Compound & Symmetry & System & Theory & Remark & Result & expt. \\
\hline
W$_7$Ge & I4/mmm, tetragonal & in the V$_7$Ge lattice & SOGGA11 & - & computed bandgap energy 0.00 eV & - \\
Ga$_3$In$_2$P$_2$Sb$_3$ & R3m, rhombohedral & - & DFT-r2SCAN & - & mean atomic volume 27.7 Å³/atom & - \\
MgCd3Se3Te & Pmm2 & - & DFT-r2SCAN & - & longest Cd bond length in the first coordination shell 2.993 Å & - \\
Mg2GeSe4 & Fd-3m & +0.75% biaxial strain in the (001) plane & DFT-HSE06 & - & computed E$_g$ (direct) 0.193 eV; total energy per atom referenced to zero strain 0.539 meV atom⁻¹; average in-plane normal stress (+ tensile, − compressive) 0.443 GPa & unstrained Mg2GeSe4 (orthorhombic, Pnma): band gap = 2.02 eV (single crystal) \\
Os$_9$O$_{10}$ & P-1, triclinic & - & MACE-MPA-0 (machine-learned potential) & - & G$_{VRH}$ 52.73 GPa; Hill-averaged Young's modulus 143.0 GPa; Voigt-Reuss-Hill Poisson ratio ν$_{VRH}$ 0.356; aggregate compressional wave velocity V$_P$ 4.136 km s⁻¹; transverse sound velocity v$_t$ of the polycrystalline aggregate 1.958 km s⁻¹; θ$_D$ from elastic constants 287.3 K & - \\
Mn$_7$Ir & Fm-3m, cubic & - & DFT-PBEsol & doubtful & ΔE$_f$ -0.03 eV atom⁻¹ & - \\
SnCd$_6$S$_3$Se$_4$ & Cm, monoclinic & +2% (001) biaxial strain, out-of-plane dimension fixed & BLYP & - & density of states within about 0.4 eV of the Fermi energy 0.079 states/eV per atom & - \\
Sc$_6$Mg$_2$O & Fm-3m, cubic & pressurized to 3 GPa & DFT-HSE06 & - & density of states within about 0.2 eV of the Fermi energy 0.685 states/eV per atom & - \\
PbCd$_3$Se$_4$ & Pm-3m, cubic & in the Cd$_3$PbS$_4$ lattice & DFT-r2SCAN & - & computed bandgap energy 0.00 eV & - \\
ZrSnSe$_2$Te$_2$ & Cm, monoclinic & under biaxial strain of -1.2% in the (100) plane & r2SCAN+D3(BJ) & - & computed bandgap energy 0.00 eV & - \\
Zn$_2$Hg$_2$CdSe$_5$ & R3m, rhombohedral & - & M06 & - & computed bandgap energy 1.27 eV & - \\
VRb$_2$Cl$_2$Br$_4$ & I4/mmm, tetragonal & up-up-down spin configuration & DFT-PBEsol & - & net magnetic moment μ 0.04 μB/atom & - \\
silver gallium sulfide & P3m1, trigonal & uniaxially strained by -3% along [11-20] & GW (G₀W₀@HSE06) & - & computed E$_g$ (direct) 1.954 eV & unstrained AgGaS2 (chalcopyrite, I-42d): band gap = 2.73 eV (300 K) \\
ZnRu$_4$Nb$_3$ & R-3m, rhombohedral & - & N12 & - & ΔE$_f$ -0.31 eV atom⁻¹ & - \\
Bi$_2$Sr$_3$O$_4$Te$_2$ & R-3m, rhombohedral & - & r2SCAN+D4 & - & ΔE$_f$ -1.79 eV atom⁻¹ & - \\
Sn$_5$MgSe$_6$ & C2/m, monoclinic & - & DFT-r2SCAN & - & electron effective mass 0.19 m₀ & - \\
URb$_2$Br$_6$ & Fm-3m, cubic & - & DFT-PBEsol & - & net magnetic moment μ 0.22 μB/atom & - \\
hafnium trisulfide & Cmcm, orthorhombic & under biaxial strain of +1% in the (010) plane & HSE06+D3 & - & computed E$_g$ (direct) 1.849 eV; total energy per atom referenced to zero strain 1.795 meV atom⁻¹; average in-plane normal stress (+ tensile, − compressive) 1.490 GPa & HfS3 (monoclinic ZrSe3-type, P21/m): smallest direct gap = 2.3 eV (nanostructure, UV-vis-NIR absorption) \\
Cu2MnSiS3Se & Cm & at 7.5 GPa & DFT-PBEsol & - & net magnetic moment μ 0.62 μB/atom & - \\
CoCrCl6 & R-3 & - & DFT-r2SCAN & - & mean atomic volume 20.2 Å³/atom & - \\
C$_4$Cl$_4$S$_3$ & P-1, triclinic & pressurized to 1.5 GPa & r2SCAN+D3(BJ) & - & longest Cl bond length in the first coordination shell 2.069 Å; volumetric strain -9.280 % & - \\
ordered Ge$_{0.75}$Sn$_{0.25}$ & Fm-3m, cubic & - & DFT-r2SCAN & doubtful & average Fermi velocity 11.48 10⁵ m/s & - \\
2H-tantalum disulfide & P6$_3$/mmc, hexagonal & - & MACE-MPA-0 (machine-learned potential) & doubtful: it includes the strain energy of another functional's geometry & ΔE$_f$ -1.05 eV atom⁻¹ & formation enthalpy = -354 kJ/mol (powder, Kubaschewski's thermochemical tables) \\
PbV$_4$C$_2$As & P-6m2, hexagonal & - & DFT-HSE06 & - & ΔE$_f$ -0.47 eV atom⁻¹ & - \\
Zr5Au3 & P4/mmm & - & MACE-MPA-0 (machine-learned potential) & - & elastic stiffness c44 67.90 GPa; Voigt-Reuss-Hill Poisson ratio ν$_{VRH}$ 0.369; aggregate compressional wave velocity V$_P$ 4.044 km s⁻¹; transverse sound velocity v$_t$ of the polycrystalline aggregate 1.844 km s⁻¹; θ$_D$ from elastic constants 224.8 K & - \\
SmNaRb$_2$Cl$_6$ & Fm-3m, cubic & - & SCAN+rVV10 & - & net magnetic moment μ 0.50 μB/atom & - \\
Hg$_2$Cd$_2$MgTe$_5$ & Imm2, orthorhombic & under biaxial strain of +4.5% in the (001) plane & DFT-HSE06 & - & computed bandgap energy 0.77 eV & - \\
perovskite potassium tantalate & - & under biaxial strain of -2% in the (110) plane & DFT-HSE06 & - & computed E$_g$ (direct) 4.072 eV; total energy per atom referenced to zero strain 14.86 meV atom⁻¹; average in-plane normal stress (+ tensile, − compressive) -9.375 GPa & unstrained KTaO3 (Pm-3m): smallest direct gap = 4.15 eV (295 K, spectroscopic ellipsometry) \\
cubic molybdenum monocarbide & Fm-3m, cubic & - & DFT-HSE06 & - & mean atomic volume 10.1 Å³/atom & - \\
BiBa$_2$KO$_5$ & Immm, orthorhombic & - & DFT (LDA) & - & electron effective mass 0.62 m₀ & - \\
Ni$_2$RuW$_5$ & P-4m2, tetragonal & - & DFT-HSE06 & - & ΔE$_f$ 0.17 eV atom⁻¹ & - \\
HfTaCr$_2$C$_4$ & P2/m, monoclinic & - & DFT-PBEsol & not the ground state & bulk elastic modulus 264 GPa & - \\